Calculated properties

Task: estimate the HSE06 result for Na2AuAs [Cmcm].
Answer: calculated bandgap energy 0.80 eV

Task: estimate the vdW-DF-cx result for TaPtSe3Te [Cm] (-1.2% biaxial strain in the (100) plane) (remark: doubtful: the average over energy may be far from the value at the Fermi level itself, and can even change the other way).
Answer: DOS within ~0.2 eV of EF 0.579 states/eV per atom

Q: What does DD-RSH-CAM give for SrCa2S3 [P-3m1]?
A: The calculated Eg (direct) is 4.800 eV.

Q: What does PET-OMAD-S (machine-learned potential) give for ordered Ta1.5Nb1.5Ru [I4mm]?
A: The formation energy from the elements is -0.17 eV/atom.

Q: What does HSE06 give for Nb2HfC2 [R-3m]?
A: The DOS within ~0.2 eV of EF is 0.195 states/eV per atom.

Task: estimate the r2SCAN result for PdCs2Se2 [Immm].
Answer: mean atomic volume 32.8 Å^3/atom

Task: estimate the PET-MAD-S 1.6 (machine-learned potential) result for TiZr2HfN4 [P-6m2].
Answer: mean atomic volume 11.3 Å^3/atom

Task: estimate the r2SCAN result for Sn3SeTe2 [P-3m1] (lattice fixed to that of Ge3SeTe2).
Answer: frequency of the lowest Γ-point optical mode (negative values denote imaginary frequencies) 64.24 cm⁻¹

Q: What does PET-MAD-S 1.6+D3(BJ) (machine-learned potential) give for TiSnPtS6 [R3] (remark: without LO-TO splitting)?
A: The highest optical phonon frequency at Γ is 328 cm⁻¹.

Q: What does MACE-MPA-0+D3(BJ) (machine-learned potential) give for VZn2AcN4 [I-42m] (remark: without LO-TO splitting)?
A: The highest optical phonon frequency at Γ is 769 cm⁻¹.

Task: estimate the PBEsol result for Ga3AlN4 [I-42m] (+2.4% biaxial strain in the (001) plane, other dimensions held).
Answer: calculated Eg (direct) 1.944 eV
Experimentally, Ga3AlN4 (alloy, P63mc) has a band gap of 3.95 eV (film, 106 nm, 300 K, spectroscopic ellipsometry).

Q: What does r2SCAN give for ZnRuY [P-6m2]?
A: The in-plane ρλ product is 14.80 10⁻¹⁶ Ω m² and the ρλ figure of merit for c-axis transport is 19.18 10⁻¹⁶ Ω m².

Task: estimate the r2SCAN+SOC result for ordered Sr0.5Ca0.5Se3 [P-4] (remark: doubtful).
Answer: mh* (harmonic average over directions) 1.150 m₀

Task: estimate the MACE-MPA-0 (machine-learned potential) result for ZnPbMgSe3 [P3m1] (lattice fixed to that of MgHgZnSe3) (remark: without LO-TO splitting).
Answer: highest optical phonon frequency at Γ 296 cm⁻¹

Q: What does PBEsol give for Zn7Se6Te [R3m]?
A: The formation energy from the elements is -0.62 eV/atom.

Q: What does rVV10 give for SnGa4Ge3Se4 [Cm]?
A: The mean Ge–neighbor distance (4 nearest neighbors) is 2.493 Å and the mean Sn–neighbor distance (4 nearest neighbors) is 2.599 Å.

Task: estimate the HSE06 result for GaSn2La3 [P-3m1].
Answer: calculated bandgap energy 0.00 eV

Task: estimate the PBEsol result for AuIrLa [P-6m2].
Answer: mean atomic volume 22.6 Å^3/atom

Task: estimate the PET-OMat-S+D3(BJ) (machine-learned potential) result for LiGaSe2 [I-42d].
Answer: c44 28.32 GPa, isotropic Poisson ratio (VRH) 0.300, polycrystalline longitudinal sound velocity 3.942 km s⁻¹, isotropic aggregate VS 2.107 km s⁻¹ and elastic Debye temperature θD 247.2 K

Q: What does PBEsol give for AlCuGe2O6 [R3] (under 8 GPa pressure)?
A: The frequency of the lowest Γ-point optical mode (negative values denote imaginary frequencies) is 112.7 cm⁻¹.

Q: What does r2SCAN give for Cs2TeCl4I2 [I4/m]?
A: The me* is 0.43 m₀.

Task: estimate the optPBE-vdW result for Ir2InGa [P4/mmm] (remark: without LO-TO splitting).
Answer: highest optical phonon frequency at Γ 214 cm⁻¹

Task: estimate the HSE06 result for ZnMg5 [R32].
Answer: DOS within ~0.2 eV of EF 0.306 states/eV per atom

Q: What does BEEF-vdW give for Pt5S3Se5Te2 [P3m1] (at 4 GPa)?
A: The mean atomic volume is 20.4 Å^3/atom.